{"formula": "CaF2-type nickel disilicide", "case": "strained +5.4% in shear between [001] and [110]", "xc": "DFT-PBEsol", "lowest q = 0 optical phonon frequency ν_opt (minus sign if imaginary) [1/cm]": 287.5}
{"formula": "Ru₄Pt₂NiAl₇", "sg": "P4mm, No. 99", "case": "at 12 GPa", "xc": "DFT (LDA)", "density of electronic states g(E) within roughly 0.4 eV on either side of the Fermi level [states/eV per atom]": 0.423}
{"formula": "KHF2", "sg": "I4/mcm", "case": "+1.2% biaxial strain in the (110) plane", "xc": "DFT (LDA)", "atomic volume [Å³/atom]": 12.3, "observed": "unstrained KHF2 (I4/mcm): volume = 13.68 Å³/atom (diffraction)"}
{"formula": "Ge₃Si₃N₈", "sg": "R3, No. 146", "case": "-3.6% strain along [0001], no Poisson relaxation", "xc": "DFT-PBEsol", "nearest-neighbor distance averaged over all atoms [Å]": 1.749, "shortest Ge nearest-neighbour distance [Å]": 1.801, "distance from germanium to the furthest atom in its first coordination sphere [Å]": 1.831}
{"formula": "ZrCrN₂", "sg": "P6̄m2, No. 187", "xc": "MS2", "remark": "not the ground state", "magnetic moment [μ_B/atom]": 0.73}
{"formula": "In₂GaAlSb₄", "sg": "P4̄m2, No. 115", "case": "ε_[001] = +2%, uniaxial", "xc": "PBE+D3(BJ)", "atomic volume [Å³/atom]": 31.9}
{"formula": "Zr₄Co₇Ge₆", "sg": "Im3̄m, No. 229", "case": "+1% strain along [001], no Poisson relaxation", "xc": "DFT (LDA)", "density of electronic states g(E) within roughly 0.4 eV on either side of the Fermi level [states/eV per atom]": 0.567}
{"formula": "B2 IrAl", "sg": "Pm3̄m, No. 221", "case": "at 7.5 GPa", "xc": "SCAN", "atomic volume [Å³/atom]": 12.7}
{"formula": "NbMoS₂Se₂", "sg": "P3m1, No. 156", "xc": "GFN1-xTB (tight binding)", "remark": "doubtful: it relaxed to a cell whose proportions differ from the given one's by over 8%; without LO-TO splitting", "highest phonon wavenumber at q = 0 (without LO–TO splitting) [1/cm]": 361}
{"formula": "3R-CaGe2", "sg": "R-3m", "xc": "DFT-PBEsol", "basal-plane resistivity scaling figure of merit (ρ0λ) [10⁻¹⁶ Ω m²]": 61.88, "(ρλ)_c [10⁻¹⁶ Ω m²]": 40.16}
{"formula": "MoTiNiAl₆", "sg": "P2, No. 3", "case": "at 7.5 GPa", "xc": "DFT (LDA)", "density of electronic states g(E) within roughly 0.2 eV on either side of the Fermi level [states/eV per atom]": 0.581}
{"formula": "HfTiN₂", "sg": "P4/mmm, No. 123", "xc": "rev-vdW-DF2", "atomic volume [Å³/atom]": 10.6}
{"formula": "Ba₂MnCrO₆", "sg": "P4/mmm, No. 123", "xc": "DFT (r2SCAN)", "remark": "not the ground state", "magnetic moment [μ_B/atom]": 0.50}
{"formula": "InAl₂BP₄", "sg": "P3m1, No. 156", "case": "ε_[0001] = +1.5%, uniaxial", "xc": "optB88-vdW", "lowest q = 0 optical phonon frequency ν_opt (minus sign if imaginary) [1/cm]": 57.37}
{"formula": "HfWO₄", "sg": "Pmn2₁, No. 31", "case": "biaxially strained by +2.4% in the (001) plane", "xc": "DFT (r2SCAN)", "computed band gap Eg [eV]": 0.00}
{"formula": "YSc₂In₃N₆", "sg": "P4mm, No. 99", "case": "0% unlike-species pairs, P4mm ordering", "xc": "PET-OMAD-S (machine-learned potential)", "atomic volume [Å³/atom]": 12.4}
{"formula": "Li₂TaNbO₆", "sg": "R3̄, No. 148", "xc": "LAK", "computed minimum direct band gap [eV]": 3.605}
{"formula": "KYPdO₃", "sg": "Imm2, No. 44", "xc": "DFT (r2SCAN)", "heat of formation [eV/atom]": -2.08}
{"formula": "Sr₂FeTaO₆", "sg": "P4/mmm, No. 123", "case": "ε_[100] = -1.6%, uniaxial", "xc": "DFT (r2SCAN)", "unit-cell parameter c [Å]": 8.141, "theoretical density [g/cm^3]": 6.690, "nearest-neighbor distance averaged over all atoms [Å]": 2.097, "shortest O nearest-neighbour distance [Å]": 1.949, "distance from oxygen to the furthest atom in its first coordination sphere [Å]": 2.108, "average transverse strain [%]": 0.404}
{"formula": "Ge₂SeTe", "sg": "P4/mmm, No. 123", "xc": "DFT (LDA)", "incompressibility [GPa]": 63, "observed": "Ge2SeTe (alloy, R3m): bulk modulus = 43 GPa (synchrotron powder XRD in a diamond anvil cell)"}
{"formula": "zincblende niobium nitride", "xc": "DFT-PBE", "density of electronic states g(E) within roughly 0.2 eV on either side of the Fermi level [states/eV per atom]": 0.728, "Fermi velocity averaged over the Fermi surface [10⁵ m/s]": 3.516, "total-energy difference E − E_P63/mmc [meV/atom]": 402.1}
{"formula": "Cu₂CoSn", "sg": "Fm3̄m, No. 225", "case": "at 4 GPa", "xc": "DFT-PBEsol", "density of electronic states g(E) within roughly 0.2 eV on either side of the Fermi level [states/eV per atom]": 0.759, "Fermi velocity averaged over the Fermi surface [10⁵ m/s]": 4.059, "spin polarisation in the vicinity of the Fermi level [%]": -37.30, "maximum site-projected spin moment [μB]": 0.714}
{"formula": "W₂Nb₂SeTe₇", "sg": "Pm, No. 6", "xc": "optB88-vdW", "atomic volume [Å³/atom]": 26.6}
{"formula": "CoNi₂Cu₂", "sg": "R3m, No. 160", "case": "biaxially strained by -1.5% in the (0001) plane", "xc": "DFT-PBEsol", "atomic volume [Å³/atom]": 10.5}